| formula | space group | case | functional | remark | result | experiment |
|---|---|---|---|---|---|---|
| SnTiSe4 | - | isolated sheet, isotropic in-plane strain of +0.75% | PBEsol | - | average nearest-neighbor distance 2.587 Å; height difference Δz between the highest and lowest atoms 3.118 Å; smallest first-neighbour distance of selenium 2.565 Å; distance from Se to its farthest first-shell neighbor 2.746 Å | - |
| InLiCs2Cl6 | Fm-3m, no. 225 | - | PBE | - | frequency of the lowest Γ-point optical mode (negative values denote imaginary frequencies) 48.04 cm⁻¹ | - |
| GaBN2 | P-4m2, no. 115 | - | PBEsol | - | frequency of the lowest Γ-point optical mode (negative values denote imaginary frequencies) 337.1 cm⁻¹ | - |
| ordered Sc0.6Ga0.4N | I4/mmm, no. 139 | +2% biaxial strain parallel to (100) | PBEsol | - | atomic volume 10.9 Å³ per atom | - |
| ordered Ge0.25Si0.75 | C2/m, no. 12 | - | GFN1-xTB (tight binding) | - | atomic volume 22.5 Å³ per atom | - |
| Al3V3As8 | P-6 | - | MACE-MPA-0 (machine-learned potential) | - | frequency of the lowest Γ-point optical mode (negative values denote imaginary frequencies) -82.98 cm⁻¹ | - |
| TaAlBa2O6 | P4/mmm, no. 123 | +2% biaxial strain parallel to (001) | PBEsol | - | atomic volume 13.1 Å³ per atom | - |
| Mg2GeO4 | P-3m1 | - | MACE-MPA-0 (machine-learned potential) | - | ΔE_f -2.43 eV per atom | - |
| Al6P5As | P3m1, no. 156 | P = 1 GPa | PBE | - | orientationally averaged effective hole mass (harmonic average) 0.393 mₑ | - |
| AlBN2 | P3m1, no. 156 | - | PBE | - | atomic volume 8.4 Å³ per atom | - |
| TiHfSr2O6 | I4/m, no. 87 | uniaxial strain ∥ [110]: +2% | PBE | - | lattice constant c 8.079 Å; density 6.256 g/cm3; average nearest-neighbor distance 2.127 Å; smallest first-neighbour distance of hafnium 2.070 Å; distance from Hf to its farthest first-shell neighbor 2.105 Å; average lateral strain -0.410 % | - |
| cubic GaLaO3 | - | P = 2 GPa | GW (G0W0 from PBE) | - | calculated smallest direct gap 4.789 eV | GaLaO3 (Pnma) at ambient pressure: band gap = 4.4 eV |
| VMnO4 | Cmmm, no. 65 | - | PBEsol | - | ΔE_f -2.14 eV per atom | - |
| wurtzite GaP | P63mc | -1.6% uniaxial strain along [0001] | BLYP+D3 | - | atomic volume 21.2 Å³ per atom | unstrained GaP (F-43m): volume = 20.24 Å³/atom (diffraction) |
| ordered HfSe1.5Te0.5 | P3m1, no. 156 | - | r2SCAN | doubtful: it includes the strain energy of another functional's geometry | ΔE_f -1.22 eV per atom | - |
| Pb7Sn | Pmm2, no. 25 | P = 2 GPa | LDA | - | atomic volume 34.9 Å³ per atom | - |
| AlBNSb | P-6m2 | - | PBE+D3(BJ) | - | density 4.490 g/cm3; average nearest-neighbor distance 2.002 Å; cell length a 3.467 Å; lattice constant c 6.167 Å; average Sb-site bond length (3 nearest neighbors) 2.002 Å | - |
| In2Cd3O6 | R3m, no. 160 | - | SevenNet-0 (machine-learned potential) | - | elastic stiffness coefficient c44 21.77 GPa | - |
| CdZnSeTe | P3m1 | +3% biaxial strain in the (10-10) plane, other dimensions held | Stillinger-Weber (force field) | - | E_strain 19.69 meV per atom; average in-plane normal stress (+ tensile, − compressive) 3.577 GPa | - |
| Y2PCl3 | P4/mmm | -4.5% biaxial strain in the (100) plane | PBEsol | - | electronic DOS in a window of about ±0.2 eV centered on the Fermi energy 0.218 states/eV per atom; E_strain 69.36 meV per atom; average in-plane normal stress (+ tensile, − compressive) -10.26 GPa | - |
| bcc Ta | - | - | spline MEAM (force field) | - | atomic volume 18.4 Å³ per atom | volume = 18.01 Å³/atom (diffraction) |
| LaIrGe3 | I4mm | +2% biaxial strain in the (001) plane, other dimensions held | r²SCAN+rVV10 | - | electronic DOS in a window of about ±0.2 eV centered on the Fermi energy 0.305 states/eV per atom | - |
| Mo2WNb2 | R-3m, no. 166 | -3% biaxial strain parallel to (0001) | PBEsol | - | atomic volume 15.8 Å³ per atom | - |
| Ge2C3 | R-3m, no. 166 | P = 3 GPa | rVV10 | - | cell length a 2.885 Å; lattice constant c 46.86 Å; density 5.349 g/cm3; average nearest-neighbor distance 1.784 Å; smallest first-neighbour distance of germanium 1.923 Å; distance from Ge to its farthest first-shell neighbor 2.537 Å | - |
| NiPtSi2 | Pmn2_1, no. 31 | uniaxial strain ∥ [010]: -1% | LAK | - | electronic DOS in a window of about ±0.2 eV centered on the Fermi energy 0.248 states/eV per atom | - |
| ordered Al0.75In0.25As | P-43m, no. 215 | - | PBE | - | calculated smallest direct gap 1.148 eV | - |
| PdPt3GeSi3 | Pm, no. 6 | - | PET-OMAD-S (machine-learned potential) | - | frequency of the lowest Γ-point optical mode (negative values denote imaginary frequencies) 32.75 cm⁻¹ | - |
| Sr3TiRuO7 | I4mm | -4.5% biaxial strain in the (110) plane | PBEsol | doubtful | maximum spin magnetic moment on a single atom 0.148 μB | - |
| ZrBaO2Cl2 | P4mm, no. 99 | P = 4 GPa | PBE | - | calculated smallest direct gap 1.999 eV | - |
| 2H-SiC | P63mc | +0.5% uniaxial strain along [0001] | Vashishta (force field) | - | E_strain 0.235 meV per atom; σ (uniaxial, tension positive) 1.493 GPa | - |
| Bi2O2Te | I4/mmm, no. 139 | - | PBE | - | electronic DOS g(E_F) 0.048 states/eV per atom | - |
| Pb4C3Ge | P3m1 | - | optB88-vdW | - | ΔE_f 1.23 eV per atom | - |